At the rev-vdW-DF2 level, Sn5Ge3O8 (space group Cm) shows a lattice constant a of 4.982 Å, a lattice constant b of 4.610 Å, a lattice constant c of 23.52 Å, a density of 5.776 g/cm³, a mean distance to the nearest neighbour of 2.068 Å and a β of the conventional cell of 90.11 °.

At the PBE+U level, V2TlSrF11 (space group I4/m) shows a lattice constant a of 7.891 Å and a lattice constant c of 14.39 Å.

According to r2SCAN, Ge2ZrTiO8 (space group P2) (biaxially strained by +1.5% in the (001) plane) has a lattice constant a of 5.449 Å, a lattice constant b of 5.468 Å, a lattice constant c of 5.462 Å, a density of 4.846 g/cm³, a mean distance to the nearest neighbour of 1.928 Å and a shortest distance from Ge to its first shell of neighbours of 1.891 Å.

According to PBEsol, VTaO5 (space group P2/m) has a lattice constant a of 3.821 Å, a lattice constant b of 3.676 Å, a lattice constant c of 12.56 Å, a density of 5.905 g/cm³, a mean distance to the nearest neighbour of 1.832 Å and a β of the conventional cell of 96.04 °.

At the r2SCAN level, Pt7PdGeSi7 (space group Pm) shows a lattice constant a of 5.629 Å, a lattice constant b of 7.221 Å, a lattice constant c of 5.994 Å, a density of 11.87 g/cm³, a mean distance to the nearest neighbour of 2.425 Å and a β of the conventional cell of 90.15 °.

At the r2SCAN level, PtRu9 (space group P-6m2) (at p = 4.5 GPa) shows a lattice constant a of 2.699 Å, a lattice constant c of 21.40 Å, a density of 13.59 g/cm³, a mean distance to the nearest neighbour of 2.617 Å, a shortest distance from Ru to its first shell of neighbours of 2.583 Å and a longest distance from Ru to its first shell of neighbours of 2.760 Å.

According to PBE+D3(BJ), MoSTe (space group P-3m1) (biaxially strained by -0.8% in the (0001) plane) has a lattice constant a of 3.292 Å, a lattice constant c of 12.97 Å, a density of 6.970 g/cm³, a mean distance to the nearest neighbour of 2.510 Å, a shortest distance from Mo to its first shell of neighbours of 2.413 Å and a longest distance from Mo to its first shell of neighbours of 2.705 Å.

At the PBE+U level, CoCsSiO4 (space group Pna21) shows a lattice constant a of 9.417 Å, a lattice constant b of 9.571 Å and a lattice constant c of 5.485 Å.

According to PBEsol, AlGaIn2N4 (space group Pm) (-1% uniaxial deformation along [001]) has a lattice constant a of 5.484 Å, a lattice constant b of 3.343 Å, a lattice constant c of 5.710 Å, a density of 6.065 g/cm³, a mean distance to the nearest neighbour of 1.962 Å and a shortest distance from Ga to its first shell of neighbours of 1.920 Å.

At the r2SCAN level, W3Ta3N4 (space group P4mm) (-0.5% uniaxial deformation along [110]) shows a lattice constant a of 3.024 Å, a lattice constant c of 12.75 Å, a density of 16.38 g/cm³, a mean distance to the nearest neighbour of 2.180 Å, a shortest distance from N to its first shell of neighbours of 2.161 Å and a longest distance from N to its first shell of neighbours of 2.297 Å.

According to PBEsol, GeSc2S2Te2 (space group I-4m2) has a lattice constant a of 5.647 Å, a lattice constant c of 10.35 Å, a density of 4.851 g/cm³ and a mean distance to the nearest neighbour of 2.674 Å.

According to PBE+D3(BJ), PtVSe4 (space group P-3m1) has a lattice constant a of 3.616 Å, a lattice constant c of 10.61 Å, a density of 7.765 g/cm³ and a mean distance to the nearest neighbour of 2.513 Å.

According to PBE, TiSiC2 (space group P3m1) has a lattice constant a of 3.199 Å, a lattice constant c of 15.98 Å, a density of 3.515 g/cm³ and a mean distance to the nearest neighbour of 1.948 Å.

At the PBE level, Ga4P2AsSb (space group Pmm2) (biaxially strained by +1% in the (100) plane) shows a lattice constant a of 4.040 Å, a lattice constant b of 8.205 Å, a lattice constant c of 5.792 Å, a density of 4.649 g/cm³, a mean distance to the nearest neighbour of 2.466 Å and a shortest distance from P to its first shell of neighbours of 2.434 Å.

At the PBE level, MoWO6 (space group Fm-3m) (+0.5% uniaxial deformation along [111]) shows a lattice constant a of 7.644 Å, a density of 5.588 g/cm³, a mean distance to the nearest neighbour of 1.909 Å, a shortest distance from Mo to its first shell of neighbours of 1.908 Å, a longest distance from Mo to its first shell of neighbours of 1.908 Å and a mean transverse strain of -0.180 %.

According to r2SCAN, InBSb2 (space group R3m) has a lattice constant a of 4.144 Å, a lattice constant c of 21.20 Å, a density of 5.831 g/cm³ and a mean distance to the nearest neighbour of 2.441 Å.

At the PBEsol level, W3Ta2Ge5Si5 (space group Cm) (-2.4% uniaxial deformation along [010]) shows a lattice constant a of 8.143 Å, a lattice constant b of 4.533 Å, a lattice constant c of 12.28 Å, a density of 11.00 g/cm³, a mean distance to the nearest neighbour of 2.629 Å and a shortest distance from Ta to its first shell of neighbours of 2.625 Å.

At the PBEsol level, Ti2CaSrO6 (space group I-42m) (at p = 4 GPa) shows a lattice constant a of 5.357 Å, a lattice constant c of 7.759 Å, a density of 4.765 g/cm³, a mean distance to the nearest neighbour of 2.040 Å, a shortest distance from O to its first shell of neighbours of 1.933 Å and a longest distance from O to its first shell of neighbours of 1.940 Å.

According to r2SCAN, HgZnSe2 (space group P3m1) (-1% biaxial strain in the (0001) plane) has a lattice constant a of 4.128 Å, a lattice constant c of 34.90 Å, a density of 6.834 g/cm³, a mean distance to the nearest neighbour of 2.524 Å, a shortest distance from Se to its first shell of neighbours of 2.437 Å and a longest distance from Se to its first shell of neighbours of 2.646 Å.

According to r2SCAN+D3(BJ), VOCl (space group Pmmn) has a lattice constant a of 3.321 Å, a lattice constant b of 3.750 Å, a lattice constant c of 7.856 Å, a density of 3.477 g/cm³, a mean distance to the nearest neighbour of 2.097 Å and a shortest distance from Cl to its first shell of neighbours of 2.367 Å. When it is measured, a = 3.3, b = 3.78, c = 7.91 Å (diffraction, on the paper's own axes) and the density is 3.45 g/cm³ (X-ray density).

According to PBE, V4TiSi3 (space group I4/mcm) (biaxially strained by -1.5% in the (001) plane) has a lattice constant a of 9.396 Å, a lattice constant c of 4.772 Å, a density of 5.295 g/cm³, a mean distance to the nearest neighbour of 2.447 Å, a shortest distance from Ti to its first shell of neighbours of 2.386 Å and a longest distance from Ti to its first shell of neighbours of 2.550 Å.

At the PBE level, PbCdMg2 (space group Pmm2) (biaxially strained by -1% in the (100) plane) shows a lattice constant a of 3.399 Å, a lattice constant b of 5.290 Å, a lattice constant c of 5.342 Å, a density of 6.365 g/cm³, a mean distance to the nearest neighbour of 3.118 Å and a shortest distance from Cd to its first shell of neighbours of 3.086 Å.

At the PBEsol level, NiCoGeSi (space group Pmc21) shows a lattice constant a of 3.217 Å, a lattice constant b of 5.821 Å, a lattice constant c of 5.234 Å, a density of 7.399 g/cm³, a mean distance to the nearest neighbour of 2.283 Å and a shortest distance from Ni to its first shell of neighbours of 2.271 Å.

At the PBE level, cubic tricobalt tetraoxide shows a lattice constant a of 8.094 Å, a density of 6.032 g/cm³, a mean distance to the nearest neighbour of 1.927 Å, a shortest distance from Co to its first shell of neighbours of 1.926 Å and a longest distance from Co to its first shell of neighbours of 1.930 Å. When it is measured, a = 8.083 Å (normal spinel, powder XRD) and the density is 6.11 g/cm³ (cubic, 298 K).

According to r2SCAN, TiZrSi2 (space group Cmmm) has a lattice constant a of 3.770 Å, a lattice constant b of 4.548 Å, a lattice constant c of 7.609 Å, a density of 4.971 g/cm³ and a mean distance to the nearest neighbour of 2.638 Å.

According to PBE+U, K2NbVO6 (space group P4/mmm) has a lattice constant a of 3.977 Å and a lattice constant c of 7.883 Å.

At the PBE level, LuCo9Ge2 (space group I41/amd) shows a lattice constant a of 9.715 Å and a lattice constant c of 6.382 Å.

At the rVV10 level, GeBiSbTe4 (space group R-3m) (+1% uniaxial deformation along [1-100]) shows a lattice constant a of 4.432 Å, a lattice constant c of 82.98 Å, a density of 6.495 g/cm³, a mean distance to the nearest neighbour of 3.074 Å, a shortest distance from Te to its first shell of neighbours of 3.060 Å and a longest distance from Te to its first shell of neighbours of 3.322 Å.

At the PBE level, CdCu2Zr (space group Fm-3m) shows a lattice constant a of 6.416 Å, a density of 8.318 g/cm³ and a mean distance to the nearest neighbour of 2.778 Å.

At the PBE level, Zn3MgO4 (space group P3m1) (biaxially strained by +1% in the (0001) plane) shows a lattice constant a of 3.326 Å, a lattice constant c of 10.42 Å, a density of 4.734 g/cm³, a mean distance to the nearest neighbour of 2.007 Å, a shortest distance from Mg to its first shell of neighbours of 1.996 Å and a longest distance from Mg to its first shell of neighbours of 2.004 Å.

At the PBEsol level, SnNiRhMn (space group F-43m) shows a lattice constant a of 6.105 Å, a density of 9.788 g/cm³ and a mean distance to the nearest neighbour of 2.643 Å.

At the PBEsol level, rutile cupric fluoride (space group P42/mnm) (biaxially strained by -2.4% in the (001) plane) shows a lattice constant a of 4.549 Å, a lattice constant c of 3.183 Å, a density of 5.121 g/cm³, a mean distance to the nearest neighbour of 1.948 Å, a shortest distance from F to its first shell of neighbours of 1.948 Å and a longest distance from F to its first shell of neighbours of 2.035 Å. Experimentally, unstrained CuF2 (P21/c) has a density of 4.85 g/cm³.